Calculations on Au3AsS4 in I-42m with r²SCAN yield an average DOS within approximately ±0.2 eV of the Fermi level of 0.096 states/eV per atom. With PBEsol, we obtain for ScRhIn5 in P4/mmm (uniaxial strain ∥ [100]: +0.5%) an average DOS within approximately ±0.2 eV of the Fermi level of 0.329 states/eV per atom, a strain energy Es of 0.175 meV per atom and an axial stress under uniaxial loading (tensile positive) of 0.590 GPa. Calculations on Zr6CSb in R-3 with HISS yield an average DOS within approximately ±0.2 eV of the Fermi level of 0.300 states/eV per atom. With r²SCAN, we obtain for gamma-TiCu (under +2.25% shear between [001] and [100]) an average DOS within approximately ±0.2 eV of the Fermi level of 0.580 states/eV per atom, a mean magnitude of the group velocity on the Fermi surface of 3.850 10⁵ m/s, a strain energy Es of 1.928 meV per atom and a τ of 1.966 GPa. With LDA, we obtain for an ultrathin sheet of MoReS4 (in-plane strain: +4.5%, biaxial) an average DOS within approximately ±0.2 eV of the Fermi level of 0.378 states/eV per atom. With LDA+SOC, we obtain for Rh4PtSi2 in R-3m (on the lattice of Rh4NiSi2) an average DOS within approximately ±0.2 eV of the Fermi level of 0.613 states/eV per atom. Calculations on CoWAs2 in P63/mmc with LDA yield an average DOS within approximately ±0.2 eV of the Fermi level of 0.499 states/eV per atom. With optB88-vdW, we obtain for Pt2NiAgAl6 in P3m1 an average DOS within approximately ±0.2 eV of the Fermi level of 0.197 states/eV per atom. With LDA, we obtain for Hf6NiAs2 in P-62m (in the Ti6NiAs2 lattice) an average DOS within approximately ±0.2 eV of the Fermi level of 0.639 states/eV per atom. Calculations on Mn3Sn in Fm-3m with r2SCAN+rVV10 (remark: not the ground state) yield an average DOS within approximately ±0.2 eV of the Fermi level of 0.776 states/eV per atom, a mean magnitude of the group velocity on the Fermi surface of 3.877 10⁵ m/s, a degree of spin polarisation around EF of -53.92 % and a highest spin moment of any atom of 3.924 μB. Experiment gives Mn3Sn (P63/mmc) an ordered moment of 2.54 μB (single crystal, for Mn, single-crystal neutron diffraction at 300 K). Calculations on Ca2CuO3 in Immm with PBEsol yield an average DOS within approximately ±0.2 eV of the Fermi level of 0.116 states/eV per atom. Calculations on Sc5Al3 in P4/mmm with r²SCAN yield an average DOS within approximately ±0.2 eV of the Fermi level of 0.769 states/eV per atom. Calculations on CoGa2 in P4/mmm with HSE06 yield an average DOS within approximately ±0.2 eV of the Fermi level of 0.345 states/eV per atom and a mean magnitude of the group velocity on the Fermi surface of 8.455 10⁵ m/s. With SCAN, we obtain for Pt8Al in I4/mmm (uniaxial strain ∥ [001]: -3%) an average DOS within approximately ±0.2 eV of the Fermi level of 0.844 states/eV per atom. Calculations on PdNiIn4 in P4/mmm (in the PdAuIn4 lattice) with r²SCAN yield an average DOS within approximately ±0.2 eV of the Fermi level of 0.467 states/eV per atom. With r²SCAN, we obtain for Pt2Ag3 in R-3m an average DOS within approximately ±0.2 eV of the Fermi level of 0.365 states/eV per atom. Calculations on Si7C in Pm (at 7.5 gigapascals) with GFN1-xTB (tight binding) yield an average DOS within approximately ±0.2 eV of the Fermi level of 0.076 states/eV per atom. Calculations on Ti3WAl2 in P4/mmm with PBEsol yield an average DOS within approximately ±0.2 eV of the Fermi level of 0.667 states/eV per atom. With PBEsol, we obtain for ZrIrCo4 in F-43m (+0.5% uniaxial strain along [001]) an average DOS within approximately ±0.2 eV of the Fermi level of 1.268 states/eV per atom, a degree of spin polarisation around EF of -64.30 %, a highest spin moment of any atom of 1.450 μB, a magnetocrystalline anisotropy per atom (positive favours an easy axis over an easy plane) of 0.036 meV per atom, a uniaxial magnetocrystalline anisotropy constant Ku (positive for easy axis) of 0.458 MJ/m³ and an orbital magnetic moment of the most magnetic element of 0.058 μB. With r2SCAN+SOC, we obtain for SrLaRu2Ge2 in P4mm (under +4.5% shear between [100] and [001]) an average DOS within approximately ±0.2 eV of the Fermi level of 0.688 states/eV per atom. With BEEF-vdW, we obtain for Pd3CoPtNi5 in Pm an average DOS within approximately ±0.2 eV of the Fermi level of 1.369 states/eV per atom, a degree of spin polarisation around EF of -70.68 % and a highest spin moment of any atom of 1.885 μB. Calculations on Hf3VNi4 in P4/mmm with PBEsol+SOC yield an average DOS within approximately ±0.2 eV of the Fermi level of 1.038 states/eV per atom, a highest spin moment of any atom of 1.113 μB and a magnitude of the largest atomic orbital magnetic moment of 0.016 μB. Calculations on Hf2NbB6 in P6/mmm with HSE06 yield an average DOS within approximately ±0.2 eV of the Fermi level of 0.161 states/eV per atom. With LDA, we obtain for Ca2Pt2Al in Immm (-1.5% uniaxial strain along [001]) an average DOS within approximately ±0.2 eV of the Fermi level of 0.413 states/eV per atom.